Calculations on a FeCu$_{2}$Al$_{4}$(0001) slab in R-3m (film 6.6 angstroms in thickness) with MS-B86bl yield a work function of 4.44 eV.
Calculations on Si substituting for Al (next to 3 P and 1 Sb) in In3AlP2Sb2 in P1 (1 in 4) with r2SCAN yield a cell length a of 4.357 Å, a lattice parameter b of 8.277 Å, a lattice parameter c of 13.39 Å, a ⟨d⟩ from the doped site to its 4 NNs of 2.454 Å and a change in average atomic volume of -0.112 %.
Calculations on a TlInSe(100) slab in C2/m (film 10.8 angstroms in thickness) with HSE06 (remark: doubtful: it includes the strain energy of another functional's geometry) yield a surface formation energy of 0.14 J/m^2.
Calculations on the (101) surface of Sr2Ag in I4/mcm (10.5 Å film) with r2SCAN+SOC yield a near-Fermi-level density of states (DOS, window half-width ≈ 0.2 eV) of 0.869 states/eV per atom.
With HSE06, we obtain for a PtCuAl(11-20) slab in P-3m1 (film 6.4 angstroms in thickness) a computed band gap E$_{g}$ of 0.00 eV.
With r2SCAN, we obtain for neutral H$_{\mathrm{i}}$ in Ca$_{2}$Ir$_{2}$GaSi in P4mm (calculated in a cell of 24 atoms) a near-Fermi-level density of states (DOS, window half-width ≈ 0.4 eV) of 0.326 states/eV per atom.
Calculations on a K$_{2}$Pb$_{2}$Ge$_{2}$O$_{7}$(10-10) slab in P-3 (film 10.0 angstroms in thickness) with HSE06 yield an ionization potential (IP) of 5.45 eV.
With HSE06, we obtain for Fe$_{\mathrm{Sn}}$ in perovskite CaSnO$_{3}$ (1-in-8 replacement) (remark: doubtful) a computed largest eigenvalue gap in the neighborhood of the Fermi level of 1.568 eV. Measurements on undoped CaSnO3 (orthorhombic perovskite, Pnma) find a band gap of 4.4 eV.
With HSE06, we obtain for a Sc$_{3}$Zn$_{2}$Ga(110) slab in P4/mmm (film 9.3 angstroms in thickness) a near-Fermi-level density of states (DOS, window half-width ≈ 0.2 eV) of 0.797 states/eV per atom.
With r2SCAN, we obtain for a MgZn$_{2}$O$_{3}$(10-10) slab in P-3m1 (film 5.2 angstroms in thickness) a computed band gap E$_{g}$ of 0.41 eV. Experiment gives MgZn2O3 (alloy, P63mc) a band gap of 3.99 eV (film, optical transmission).
With HSE06, we obtain for Rb substituting for K (site 1 of 2) in rhombohedral K2ScTlCl6 in #146 (substitution level 1/8) a computed largest eigenvalue gap in the neighborhood of the Fermi level of 4.737 eV and a computed energy gap between occupied and unoccupied states of 4.737 eV.
Calculations on the (11-20) surface of KNaPH in P3m1 (7.4 Å film) with HISS yield a CBM depth below vacuum of 1.89 eV.
Calculations on a neutral Te-on-In antisite (6-fold site) in In2Sb2SeTe5 in Cm (30-atom cell) with rVV10 yield a near-Fermi-level density of states (DOS, window half-width ≈ 0.4 eV) of 0.319 states/eV per atom.
Calculations on a Cu$_{4}$ZrS$_{4}$(001) slab in I-42m (film 21.4 angstroms in thickness) with PBEsol yield an ionization potential (IP) of 5.81 eV.
With rVV10, we obtain for an isolated sheet of Bi$_{2}$Te$_{3}$ in R3m (3 ML) an average electron effective mass of 0.07 m_0.
With HSE06, we obtain for LaLu2NbO7 in Cmcm a computed band gap E$_{g}$ of 4.52 eV.
With HSE06, we obtain for a MnFe$_{2}$Ni$_{3}$(010) slab in Amm2 (film 5.2 angstroms in thickness) (remark: doubtful) a spin polarization around the Fermi energy of 14.63 %.
With PBEsol, we obtain for In$_{5}$GaAs$_{2}$Sb$_{4}$ in Pm a near-Fermi-level density of states (DOS, window half-width ≈ 0.4 eV) of 0.495 states/eV per atom.
Calculations on a ZrAg$_{2}$(100) slab in I4/mmm (film 3.5 angstroms in thickness) with r2SCAN yield a work function of 4.04 eV.
Calculations on ordered GeTe$_{0.75}$S$_{0.25}$Se in P1 with r2SCAN+D3(BJ) yield an average electron effective mass of 0.68 m_0.
Calculations on a MoRu$_{2}$Ni$_{2}$(110) slab in I4mm (film 7.4 angstroms in thickness) with r2SCAN yield an avg. NN distance r$_{NN}$ of 2.475 Å, a geometric slab thickness excluding atomic radii of 5.707 Å and a shortest nearest-neighbor distance of 2.420 Å.
Calculations on a neutral In vacancy (site 2 of 2) in MnPt12In3 in P4/mmm (32-atom cell, from the pure elements) with PBEsol (remark: doubtful) yield a ΔE$_{f}$ of 2.88 eV.
With HSE06, we obtain for Ga$_{\mathrm{Zn}}$ in Cu$_{2}$ZnSiSTe$_{3}$ in Cm (1-in-4 replacement) a computed largest eigenvalue gap in the neighborhood of the Fermi level of 0.431 eV and a computed energy gap between occupied and unoccupied states of 0.000 eV.
With HSE06, we obtain for InN in F-43m a computed largest eigenvalue gap in the neighborhood of the Fermi level of 0.528 eV and a computed energy gap between occupied and unoccupied states of 0.528 eV. In experiments on it, the band gap is 0.61 eV (zincblende, direct).